compound, symmetry, system, observed, theory, remark, result
Sn₂Pt₂S₃Se₅, No. 6, -, -, r2SCAN+rVV10, -, electron effective mass m* 0.36 mₑ
C₄H₄N₆S₂, No. 15, at a pressure of 4 GPa, -, HLE16, doubtful, electron effective mass m* 5.42 mₑ
WMo₂SnSe₈, No. 156, using the WMo₂VSe₈ cell parameters, -, DFT (LDA), -, mean density of states in a window of roughly ±0.4 eV centred on EF 0.222 states/eV per atom
Tl2PbF2I4, I4/mmm, -, -, DFT (r2SCAN), -, ΔEf -1.1 eV per atom
YCu₂Bi₂Te₂O₄, No. 139, -, -, HSE06+D3(BJ), -, calculated VBM–CBM gap 0.0 eV
RuCu₂O₅, No. 107, -, -, rev-vdW-DF2, -, mean density of states in a window of roughly ±0.2 eV centred on EF 0.243 states/eV per atom
Cu₂SiSe₃, No. 9, -, -, hybrid DFT (HSE06), doubtful: it includes the strain energy of another functional's geometry, ΔEf -0.4 eV per atom
Ta2Mo4C3, Cm, -, -, DFT (r2SCAN), -, ρ_calc 11.14 g cm⁻³; ⟨dNN⟩ 2.127 angstrom; unit cell dimension a 10.84 angstrom; lattice parameter b 3.081 angstrom; c-axis lattice parameter 7.133 angstrom; lattice parameter β (conventional cell) 102.0 °
TaW₂S₄Se₂, No. 156, +2.25% equibiaxial strain in (0001), -, r2SCAN+D3(BJ), -, perpendicular strain ε⊥ along the (0001) normal -0.612 %
Mg₄ZnSeTe₄, No. 119, -, -, DFT (r2SCAN), -, calculated VBM–CBM gap 2.4 eV
Ba2ScTaO6, P4/mmm, -1% uniaxial strain along [001], "unstrained Ba2ScTaO6 (Fm-3m): band gap 4.66 eV (powder, diffuse reflectance)", DFT (PBEsol), -, calculated VBM–CBM gap 1.1 eV
TiMo2Si3Ge3, C2, "+2.4% uniaxial strain along [010], other dimensions held", -, DFT (PBEsol), -, "mean density of states in a window of roughly ±0.2 eV centred on EF 0.399 states/eV per atom; E_strain 8.043 meV per atom; uniaxial stress (+ tensile, − compressive) 7.219 GPa"
rubidium hexafluorobromate(V), No. 166, using the CsBrF₆ cell parameters, -, DFT (r2SCAN), -, arithmetic mean of the Voigt and Reuss shear moduli 2.26 GPa; Young's modulus E in the Hill approximation 6.17 GPa; second-order elastic constant C11 13.97 GPa; second-order elastic constant C12 4.96 GPa; second-order elastic constant C13 2.91 GPa
ZrTiTe₆, No. 2, -, -, rVV10, -, atomic volume 30 Å³/atom
americium diiodide, No. 14, -, "a = 7.677, b = 8.311, c = 7.925 Å (diffraction, on the paper's own axes), density 6.6 g/cm³ (EuI2 type)", DFT (PBEsol), -, lattice parameter b 8.058 angstrom; c-axis lattice parameter 7.687 angstrom; ρ_calc 7.427 g cm⁻³; ⟨dNN⟩ 3.197 angstrom; lattice parameter β (conventional cell) 97.52 °
lanthanum monoantimonide, No. 216, -, "LaSb (NaCl type, Fm-3m): band gap 0 eV (a metal, no gap)", hybrid DFT (HSE06), -, calculated VBM–CBM gap 1.8 eV
KCoGaF₆, No. 149, -, -, hybrid DFT (HSE06), -, net magnetic moment μ 0.3 μB/atom
HgZnSeTe, C2, P1 order with 67% unlike pairs, -, MACE-MPA-0+D3(BJ) (machine-learned potential), -, atomic volume 29 Å³/atom
orthorhombic monostrontium ruthenate, -, [100]–[010] shear strain: +2.25%, -, TM, -, mean density of states in a window of roughly ±0.4 eV centred on EF 0.859 states/eV per atom
Sc₂TiIn, No. 123, using the Sc₂ZrIn cell parameters, -, hybrid DFT (HSE06), -, calculated VBM–CBM gap 0.0 eV
6H-SiC, P63mc, +1.5% shear strain between [1-100] and [11-20], "unstrained SiC (α, 6H, P63mc): refractive index 2.67", SCAN, -, photon energy at which the absorption coefficient reaches 10 μm⁻¹ 5.037 eV; optical reflectivity at a wavelength of 589 nm 20.49 %; optical constant n at 589 nm 2.654; imaginary refractive index (589 nm) 0.000; optical constant n at 193 nm 3.967; imaginary refractive index (193 nm) 1.241
Cd₄SnSe₂Te₃, No. 166, using the Pb₄SnSe₂Te₃ cell parameters, -, optPBE-vdW, -, calculated VBM–CBM gap 0.0 eV
Co₅Cu₃, No. 166, -, -, DFT (r2SCAN), -, mean density of states in a window of roughly ±0.2 eV centred on EF 0.701 states/eV per atom; spin polarization P close to the Fermi level -58.92 %; maximum site-projected spin moment 1.905 μ_B
Rb₃TaTe₄, No. 217, -, -, DFT (r2SCAN), -, calculated lowest direct band-gap energy E_dir 1.647 eV
URuIn5, P4/mmm, -, -, optB86b-vdW, not the ground state, net magnetic moment μ 0.3 μB/atom
FeCoSe₃, No. 36, -, -, PET-OMat-S (machine-learned potential), -, atomic volume 16 Å³/atom
Mn₄NiC₂As, No. 187, "+1.6% (112̄0) biaxial strain, out-of-plane dimension fixed", -, DFT (r2SCAN), -, mean density of states in a window of roughly ±0.2 eV centred on EF 0.578 states/eV per atom; spin polarization P close to the Fermi level -32.43 %; maximum site-projected spin moment 2.966 μ_B
Cr₃Ru₄Zn, No. 166, -, -, DFT (PBEsol), without LO-TO splitting, maximum zone-center phonon frequency (no LO-TO splitting) 253 cm^-1
Mo₄GaGeC₂, No. 187, -, -, RPA@r2SCAN, -, ΔEf -0.1 eV per atom
La₂YSbP, No. 26, -, -, DFT (r2SCAN), -, calculated VBM–CBM gap 0.0 eV
LiIn₂S₃I, No. 8, -, -, hybrid DFT (HSE06), -, calculated lowest direct band-gap energy E_dir 2.351 eV
Mn₃P, No. 82, "+1.6% uniaxial deformation along [001], cell otherwise fixed", -, DFT (r2SCAN), -, net magnetic moment μ 2.4 μB/atom